First-principles data

1. NbP2 (C2/m), (100) surface, 15.4 Å film: rev-vdW-DF2 E_vac − E_F 4.00 eV
2. L12 TaCo3 (Pm-3m, no. 221), (111) surface plane, 4.1 Å film: PBEsol E_vac − E_F 4.86 eV
3. Rh3Te2 (Cmcm), (100) surface, 7.4 Å film: PBE E_vac − E_F 4.46 eV
4. Co1 Ti1 (Pm-3m, no. 221), (110) surface plane, 8.3 Å film: RPBE (remark: doubtful) E_vac − E_F 3.57 eV
5. orthorhombic PtSi (Pnma), (001) surface, 6.0 Å film: RPBE E_vac − E_F 4.65 eV [observed: PtSi (Pnma): work function 5.4 eV (300 K)]
6. Hf1 Zr3 (P-6m2, no. 187), (11-20) surface plane, 9.5 Å film: PBE E_vac − E_F 3.22 eV
7. Co, (0001) film, about 14 Å thick: PBEsol E_vac − E_F 5.08 eV
8. Sr (Im-3m), (110) surface, 16.5 Å film: LDA E_vac − E_F 1.28 eV [observed: Sr (Fm-3m): work function 2.7 eV (approximate value, photoelectric)]
9. platinum ditelluride (P-3m1, no. 164), (11-20) surface plane, 6.1 Å film: PBE E_vac − E_F 5.04 eV [observed: PtTe2 (1T, P-3m1): work function 4.65 eV (single crystal, (001) face, ultraviolet photoelectron spectroscopy)]
10. Fe1 Ni1 Pd1 (Imm2, no. 44), (010) surface plane, 8.8 Å film: BLYP E_vac − E_F 4.03 eV
11. AuCu2Al (Pmmm), (110) surface, 6.6 Å film: vdW-DF2 E_vac − E_F 4.68 eV
12. CuZr2, (001) film, about 11 Å thick, with Al for the outermost Zr: PBEsol E_vac − E_F 4.13 eV
13. Si2 Ti1 Zr1 (Pmn21, no. 31), (100) surface plane, 5.6 Å film: PBE E_vac − E_F 3.87 eV
14. Al2 Cd1 Pt1 (P-3m1, no. 164), (10-10) surface plane, 10.7 Å film: PBE E_vac − E_F 3.82 eV
15. Be2 Ga1 Ti3 (P-3m1, no. 164), (10-10) surface plane, 7.3 Å film: PBEsol E_vac − E_F 3.86 eV
16. Mo1 W1 (Cmmm, no. 65), (010) surface plane, 4.5 Å film: r2SCAN E_vac − E_F 4.57 eV
17. Al2 Ca1 Si2 (P-3m1, no. 164), (11-20) surface plane, 6.2 Å film: LDA E_vac − E_F 4.29 eV
18. Mo2 Nb1 W2 (C2/m, no. 12), (100) surface plane, 19.6 Å film: PBE E_vac − E_F 4.34 eV
19. indium monoantimonide, (110)-oriented slab, about 9 Å thick, with N for the outermost Sb: PBEsol+D3(BJ) E_vac − E_F 4.41 eV
20. Ag2 Pd1, (001)-oriented slab, about 9 Å thick ({110} on the underlying cubic axes), with Cu for the outermost Ag: PBE E_vac − E_F 4.66 eV
21. 2H-metallic silver, (0001) surface plane, 14.4 Å film: PBEsol E_vac − E_F 4.56 eV [observed: Ag (Fm-3m): work function 4.7 eV (photoelectric)]
22. Cr2 Si6 W1 (C222, no. 21), (001) surface plane, 19.2 Å film: LDA (remark: doubtful) E_vac − E_F 4.50 eV
23. full-Heusler Co2FeAl, (110) surface plane, 6.0 Å film: PBE E_vac − E_F 4.50 eV
24. B32 LiZn, (111) surface plane, 10.7 Å film: r2SCAN E_vac − E_F 2.83 eV
25. TaWCO (P3m1), (11-20) surface, 9.1 Å film: PBE E_vac − E_F 4.90 eV
26. Ag1 Co1 (P63/mmc, no. 194), (10-10) surface plane, 6.9 Å film: PBEsol E_vac − E_F 4.84 eV
27. Nb1 S4 W1, neutral Nb monovacancy (V(Nb)) in a sheet, 36-atom cell: PBEsol E_vac − E_F 5.92 eV
28. W6C5 (C2/m), (110) surface, 8.7 Å film: r2SCAN+rVV10 E_vac − E_F 4.43 eV
29. Ti2VC3 (Immm), (001) surface, 9.0 Å film: PBEsol E_vac − E_F 3.61 eV
30. PtPdGe2 (P21/m), (010) surface, 7.3 Å film: PBE E_vac − E_F 4.61 eV
31. ZrMo2N3 (Cmc21), (010) surface, 7.5 Å film: PBEsol E_vac − E_F 4.14 eV
32. Cu1 Ta1 (R-3m, no. 166), (11-20) surface plane, 5.5 Å film: WC E_vac − E_F 3.83 eV